DFT (r2SCAN) gives D019 Fe3Ga [P6_3/mmc, hexagonal] a largest local moment of 2.61 μB, a magnetization of 1.76 T, a Fermi-level spin polarization magnitude of 22 % and a ferromagnetic stabilization energy relative to the lowest competing magnetic order of 61 meV per magnetic atom. Measurements on Fe3Ga (Fm-3m) find an ordered moment of 1.5 μB (for Fe, 298 K, site A). r2SCAN+D4 gives tetradymite Bi2Te2S a mean atomic volume of 32 A^3/atom. In experiments on it, the volume is 32.48 Å³/atom (diffraction). DFT (r2SCAN) predicts that β-nickel sulphide has a largest local moment of 0.57 μB, a magnetization of 0.00 T, a Fermi-level spin polarization magnitude of 0.00 % and a ferromagnetic stabilization energy relative to the lowest competing magnetic order of -4.7 meV per magnetic atom. Experiment gives NiS (B8 (NiAs type), P63/mmc) an ordered moment of 1.5 μB (for Ni, at 0 K). r2SCAN+rVV10 predicts that a (1 0 0) slab of cubic tantalum(III) nitride has a surface energy σ of 1.6 J/m². an estimate of Ce³⁺'s light (r2SCAN+U ΔSCF and a learned potential's force constants) predicts that yttrium polyphosphate (YP3O9) [Cc, monoclinic] has an estimated Stokes shift of the Ce³⁺ emission of 0.17 eV and an estimated bandwidth of each component of the Ce³⁺ emission doublet at 300 K of 171 meV. r2SCAN+rVV10 predicts that a (0 0 1) slab of molybdomenite (lead(II) selenite) has an electron affinity (semilocal DFT) of 2.38 eV and an ionization potential (semilocal DFT) of 5.71 eV. DFT-PBEsol predicts that Y2Fe2Ga2C [C2/m, monoclinic] has a mean atomic volume of 16 A^3/atom. r2SCAN+rVV10 gives Cu3Nb2O8 [P-1, triclinic] a formation energy of -1.9 eV per atom. HSE06, as a correction to r2SCAN+rVV10 predicts that the (0001) surface of BiAsTeSe2 [R3m] (remark: from the mean of two unlike faces) has an ionization energy (HSE06) of 4.90 eV and an electron affinity χ of the lowest-energy surface calculated with HSE06 of 4.51 eV. r2SCAN+U, scaled to measurement gives Cu2Cd3Cl8 [C2/m, monoclinic] a Mn²⁺ emission energy (r2SCAN+U) of 1.88 eV. DFT (r2SCAN) gives a (1 1 1) slab of Ca4SnN4 [P-1, triclinic] a surface energy σ of 1.1 J/m². DFT (r2SCAN) gives Zr4Zn2O [Fd-3m, cubic] a magnetization M of 0.0 μB/atom. r2SCAN+rVV10 gives a (3 3 2) slab of Nd3Au3Bi4 [I-43d, cubic] (remark: may be polar) a surface energy σ of 1.1 J/m². DFT (r2SCAN) gives a (11-23) slab of Fe8Al [R-3, rhombohedral] a WF of 3.9 eV. r2SCAN+rVV10 predicts that K2AuZn [R3m, rhombohedral] has an elongation of the Wulff shape of 1, a degree of flatness of the equilibrium particle shape of 2.65, a largest {hkl} Wulff area fraction of 54 %, a weighted surface energy of the Wulff shape of 0.23 J/m², a formation energy ΔEf for a 5 nm crystallite of -0.064 eV per atom and a Wulff shape sphericity Ψ of 0.80. hybrid DFT (HSE06) predicts that La3Sb5O12 [I-43m, cubic] has a calculated Eg (direct) of 4.35 eV, a calculated band gap with SOC of 4.34 eV, a density of 5.77 g cm⁻³ and an E_compound − E_competing phases of -38 meV/atom.